Calculated properties

At the DFT-PBEsol level, a substitutional Mn impurity at the Cu site (site 2 of 2) in Cu$_{2}$ZnSnS$_{4}$ [I$\bar{4}$] (under -0.8% of biaxial strain in the (001) plane, 12.5% Mn) shows a lattice parameter a of 5.339 Å, a unit-cell parameter c of 11.01 Å, a mean dopant–neighbour distance over the 4 closest atoms of 2.337 Å and a change in cell volume per atom of 1.191 %.

According to DFT-PBE, In$_{3}$Ga$_{3}$AlBN$_{8}$ [Cm] (remark: doubtful: the cell and its end members may not have kept one structure) has a mixing enthalpy with respect to Cm In$_{3}$Ga$_{3}$Al$_{2}$N$_{8}$ and Cm In$_{3}$Ga$_{3}$B$_{2}$N$_{8}$ of 40.69 meV atom⁻¹.

According to DFT-PBEsol, M-YTaO$_{4}$ (remark: doubtful: it includes the strain energy of another functional's geometry) has a heat of formation of -3.43 eV/atom. As measured, YTaO4 (C2/c) has a formation enthalpy of -2067 kJ/mol (powder, 298 K, oxide melt solution calorimetry).

According to SevenNet-0 (machine-learned potential), Sr$_{4}$Hf$_{3}$NbO$_{12}$ [P$\bar{1}$] has a heat of formation of -3.25 eV/atom.

According to PET-OMAD-S (machine-learned potential), GaAl$_{5}$As$_{2}$P$_{4}$ [Pm] has a Voigt–Reuss–Hill shear modulus of 40.22 GPa, a Hill Young's modulus E$_{H}$ of 102.7 GPa, a highest Γ-point phonon frequency of the simulation cell of 443.6 cm⁻¹ and a mixing enthalpy with respect to Pmm2 GaAl$_{5}$As$_{6}$ and Pmm2 GaAl$_{5}$P$_{6}$ of 3.095 meV atom⁻¹.

At the SevenNet-l3i5 (machine-learned potential) level, RuIr$_{3}$O$_{8}$(100) [Cmmm] (9.5 Å film) shows a γ$_{surf}$ of 1.23 J m⁻².

At the DFT (LDA) level, alpha-Ti(11$\bar{2}$0) (8.8 Å film) shows a WF of 3.23 eV. Measurements on Ti (P63/mmc) find a work function of 4.45 eV (photoelectric).

At the revPBE level, a substitutional Cu impurity at the Zn site (site 1 of 2) in ZnO [P6$_{3}$mc] (25% Cu) (remark: doubtful: the moment doesn't fit the electron count, so bands are partly filled on this k-mesh) shows a total spin moment per cell of 0.840 μ_B and a max. atomic spin moment m$_{s}$ of 0.511 μ_B.